With LDA, we obtain for the CoNi2 (0001) surface in P-3m1, trigonal (6.0 Å thick film) a surface energy per unit area of 2.82 J/m^2.
With PBE, we obtain for PdIn in P4/mmm, tetragonal (with +1% equibiaxial strain applied parallel to (001)) an a of 3.339 Å and a c lattice constant of 3.245 Å.
With HSE06, we obtain for the (001) face of galena (lead sulfide) (17.7 Å thick film) an ionisation energy of 4.69 eV. In experiments on PbS (Fm-3m), the ionisation energy is 5 eV (photoemission threshold).
Calculations on Al_Mg (next to 6 Se) in Mg3SSe2 in P-3m1, trigonal (16.7% Al doping) with PBEsol+D3 (remark: doubtful) yield a M_tot per cell of 0.041 μ_B and a maximum local spin moment of 0.018 μ_B.
Calculations on zircon-type lanthanum phosphate with PBEsol yield an εs of 10.3. Experiment gives LaPO4 (P21/c) a static permittivity of 10.4 (polycrystal, microwave resonance).
With HSE06@PBE, we obtain for a two-dimensional crystal of ordered W0.5Mo0.5Se2 in Pmmn, orthorhombic (layer count 2) an EA of 3.49 eV.
With PBE+D3(BJ), we obtain for a two-dimensional crystal of Bi3Se4 in R-3m, rhombohedral (1L) an average distance from each atom to its closest neighbor of 2.903 Å, a thickness t measured between outermost atomic centres of 10.06 Å and an a of 4.288 Å.
Calculations on ordered Mg0.25Cd0.25Zn0.5O in I-42m, tetragonal with PBE yield a computed energy gap of 0.91 eV.
Calculations on HfTiO4 in Pc with HSE06 yield a computed maximum gap around the Fermi energy of 4.775 eV and a computed E_gap (HOMO-LUMO) of 4.775 eV. In experiments on HfTiO4 (orthorhombic, Pbcn), the optical gap is 3.42 eV (film, annealed, indirect allowed transition, XPS Hf:Ti 0.38:0.62, optical absorption).
With EAM (force field), we obtain for the Pt3Ag2 (001) surface in C2/m, monoclinic (13.5 Å thick film) a surface energy per unit area of 1.48 J/m^2.
With PBE, we obtain for Ga5AsSb4 in Imm2 a bulk modulus B of 47 GPa.
With PBEsol, we obtain for neutral V_Si (site 3 of 4) in ordered Sn0.125Si0.875 in P-4m2, tetragonal (32-atom simulation cell, Si-rich chemical potentials) (remark: doubtful: it includes the strain energy of another functional's geometry) a defect formation enthalpy ΔHf of 3.46 eV.
Calculations on the CoNiAl2 (100) surface in I4/mmm, tetragonal (4.1 Å thick film) with PBE yield an electronic density of states near the Fermi level (within about 0.2 eV) of 0.806 states/eV per atom and a maximum local spin moment of 0.000 μ_B.
With PBE, we obtain for sulfur in P3_221, trigonal an a of 5.169 Å and a c lattice constant of 4.407 Å.
Calculations on CrMnTe2 in P-3m1, trigonal with LDA yield an electronic density of states near the Fermi level (within about 0.2 eV) of 0.609 states/eV per atom, a Fermi-surface average of vF of 3.996 10⁵ m/s, a spin polarisation near the Fermi level of 12.01 % and a maximum local spin moment of 4.248 μ_B.
Calculations on Li2Sr2CTe in Pmn2_1, orthorhombic with PET-OMat-S (machine-learned potential) yield a mean atomic volume of 23.3 Å³/atom.
With GFN1-xTB (tight binding), we obtain for ordered AlP0.125As0.875 in Cm, monoclinic a mean atomic volume of 21.6 Å³/atom.
Calculations on selenium in C2, monoclinic with PBE+D3(BJ) (remark: doubtful: it relaxed to a cell whose proportions differ from the given one's by over 8%) yield a mean atomic volume of 24.4 Å³/atom. As measured, Se (P21/c) has a volume of 30.13 Å³/atom (diffraction).
With PBE, we obtain for Mg2ZnPAs in P3m1, trigonal an a of 4.117 Å and a c lattice constant of 6.650 Å.
With PBE0@PBE, we obtain for the cubic cadmium fluoride (111) surface (15.9 Å thick film) an EA of 4.57 eV. Experiment gives CdF2 (fluorite, Fm-3m) an electron affinity of 4 eV (single crystal, photoemission yield).
Calculations on a two-dimensional crystal of ordered Sn0.5Ge0.5Se in Pmc2_1, orthorhombic (1L) with HSE06@PBE yield a computed energy gap of 1.55 eV.
With r²SCAN, we obtain for the rock-salt potassium chloride (110) surface (13.3 Å thick film) a surface energy per unit area of 0.30 J/m^2. As measured, KCl (Fm-3m) has a surface energy of 0.11 J/m² (298 K).
Calculations on the β-silicon nitride (0001) surface in P6_3/m, hexagonal (5.8 Å thick film) with WC yield a surface energy per unit area of 2.90 J/m^2. When Si3N4 (phase not stated) is measured, the mean surface energy is 1.8 J/m² (clean powder).
With PBEsol, we obtain for the IrCo2Ag (110) surface in Pmmm, orthorhombic (6.4 Å thick film) a surface energy per unit area of 1.92 J/m^2.